First-principles data

We ran r2SCAN+rVV10 on orthorhombic ordered Sr$_{0.5}$Ca$_{0.5}$PbO$_{3}$ (Pmc2$_{1}$) and found that its atomic volume is 14 A^3/atom. We ran r²SCAN on A15 Nb$_{3}$Rh and found that its bulk modulus B$_{0}$ is 214 GPa. We ran r²SCAN on rock-salt titanium carbide and found that its density is 4.888 g/cm³, its avg. NN distance r$_{NN}$ is 2.166 Å, its lattice constant a is 4.333 Å and its average distance from the C site to its 2 nearest neighbors is 2.166 Å. When it is measured, the density is 4.938 g/cm³ (NaCl type, theoretical (from lattice)) and a = 4.318 Å (298 K). We ran r²SCAN on cubic Ba$_{2}$HfPtO$_{6}$ (Fm$\bar{3}$m) and found that its highest Γ-point phonon frequency of the simulation cell is 787.9 cm⁻¹. We ran AM05 on CoAu5 (Cmmm) (remark: not the ground state; doubtful: it relaxed to a cell whose proportions differ from the given one's by over 8%) and found that its density of electronic states g(E) within roughly 0.2 eV on either side of the Fermi level is 1.151 states/eV per atom, its spin polarisation in the vicinity of the Fermi level is -75.33 % and its max. atomic spin moment m$_{s}$ is 1.772 μB. When trigonal Cu$_{2}$TiAs$_{2}$ (P$\bar{3}$m1) is calculated with HSE12s, the density of electronic states g(E) within roughly 0.2 eV on either side of the Fermi level is 0.154 states/eV per atom. We ran PBEsol on monoclinic Cd$_{3}$PFI$_{2}$ (Pm) and found that its CBM effective mass is 0.19 m_0. We ran optB88-vdW on MgScTi (P4/nmm) and found that its E$_{form}$ is 0.0 eV atom⁻¹. We ran PBEsol on cubic MgTaIr$_{2}$ (Fm$\bar{3}$m) and found that its lowest zone-center optical phonon frequency (negative if imaginary) is 106.5 cm⁻¹. When trigonal AlSiCN (P3m1) (-0.8% [11$\bar{2}$0] uniaxial strain) is calculated with r²SCAN, the atomic volume is 10 A^3/atom. When InVO4 (I41/a) (on the lattice of ScVO4) is calculated with HSE06 (remark: without LO-TO splitting), the maximum zone-center phonon frequency (no LO-TO splitting) is 890 cm⁻¹. In experiments on unstrained InVO4 (Cmcm), the highest zone-centre phonon is 918 cm⁻¹ (Raman). We ran TM on rhombohedral ordered Sn$_{0.4}$Ge$_{0.6}$Se$_{0.4}$Te$_{0.6}$ (R3m) and found that its calculated minimum direct band gap is 0.492 eV.